Q: What does r2SCAN give for YVO4 (yttrium orthovanadate) (I4_1/amd) (at p = 3 GPa)?
A: The lowest optical-branch frequency at the BZ center (negative for an imaginary mode) is 71.14 cm-1, the mean phonon thermal conductivity κph at a temperature of 300 K is 9.344 W m-1 K-1, the 300 K lattice thermal conductivity (LTC) transverse to the c axis is 8.534 W m-1 K-1, the κL along the c axis at 300 K is 10.96 W m-1 K-1 and the κl,avg (300 K, no isotope scattering) is 9.353 W m-1 K-1.
Experimentally, YVO4 (I41/amd) has a thermal conductivity of 9.5 W/(m K) (single crystal, along c, undoped, approximate literature average). Experimentally, YVO4 (I41/amd) at ambient pressure has a thermal conductivity of 8.9 W/(m K) (in the basal plane, 295 K, quasi-one-dimensional flash method).

Q: What does HSE06 give for MgGa2Se2Te2 (C2) (biaxially strained by +1% in the (100) plane)?
A: The calculated lowest direct band-gap energy E_dir is 2.283 eV.

Q: What does optB88-vdW give for Ta2W3Ru2 (R-3m) (remark: doubtful: it includes the strain energy of another functional's geometry)?
A: The heat of formation is -0.04 eV/atom.

Q: What does HSE06 give for BaNiO2 (Cmcm) (shear strain of +2.4% between the [001] and [010] directions)?
A: The calculated band gap Eg is 2.77 eV.

Q: What does HSE06 give for AcAgOSe (P4/nmm) (+1.5% biaxial strain in the (110) plane)?
A: The calculated band gap Eg is 1.92 eV.

Q: What does r2SCAN give for LiNbO2 (lithium niobite) (R3m)?
A: The average electronic part of the relative permittivity is 8.159 and the directionally averaged long-wavelength refractive index is 2.857.

Q: What does r2SCAN give for BaRu2P2 (I4/mmm)?
A: The cell volume per atom is 19.9 A^3/atom.

Q: What does TASK give for Pd2In3 (P-3m1)?
A: The calculated band gap Eg is 0.00 eV.